cubic HfFe5 (F-43m, No. 216) (under biaxial strain of +2% in the (001) plane, other dimensions fixed) was studied in DFT-PBEsol, where its magnetization M equals 1.75 μB/atom. FeNi5 (Cmmm) (+3% uniaxial strain along [001]) was studied in DFT-PBEsol, where its magnetization M equals 0.96 μB/atom. Within r2SCAN+rVV10, rhombohedral Co5Pd3 (R3m, No. 160) (under 10 GPa) is found to have a magnetization M of 1.31 μB/atom. Within WC, cubic SmIr3B (Pm-3m, No. 221) is found to have a magnetization M of 1.01 μB/atom. Within rev-vdW-DF2, trigonal BaIrSiO6 (P312, No. 149) is found to have a magnetization M of 0.17 μB/atom. ScCrO4 (Cmcm) was studied in LAK, where its magnetization M equals 0.17 μB/atom. Within DFT-HSE06, trigonal HgMnTe2 (P3m1, No. 156) (lattice fixed to that of HgZnTe2) is found to have a magnetization M of 1.25 μB/atom. orthorhombic RuNi5 (Amm2, No. 38) (under biaxial strain of +3.6% in the (010) plane, other dimensions fixed) was studied in DFT-PBEsol, where its magnetization M equals 0.61 μB/atom. rhombohedral RuBi2AlO6 (R-3, No. 148) was studied in PBEsol+SOC, where its magnetization M equals 0.10 μB/atom. Within DFT-PBEsol, tetragonal MnPd5P (P4/mmm, No. 123) is found to have a magnetization M of 0.63 μB/atom. Measurements on it find a saturation moment per atom of 0.5714 μB (anti-CeCoIn5-type tetragonal, powder, 2 K, isothermal magnetization). Within DFT-r2SCAN, rhombohedral Sr8NbRuO12 (R-3, No. 148) is found to have a magnetization M of 0.05 μB/atom. Sr3Ru2O7 (I4/mmm) was studied in HISS, where its magnetization M equals 0.33 μB/atom. cubic CrMn2Pt (Fm-3m, No. 225) was studied in DFT-r2SCAN (remark: doubtful: the run may have ended in a false, metastable or unconverged electronic or spin state), where its magnetization M equals 3.04 μB/atom. cubic PuPt2 (Fd-3m, No. 227) was studied in rev-vdW-DF2, where its magnetization M equals 1.70 μB/atom. Within RS-DDH, monoclinic ZrVSi2O7 (C2, No. 5) (alternating spin-up and spin-down (110) planes) is found to have a magnetization M of 0.00 μB/atom. orthorhombic CrAg2 (Cmcm, No. 63) (lattice fixed to that of CrPt2) was studied in DFT-PBEsol, where its magnetization M equals 1.23 μB/atom.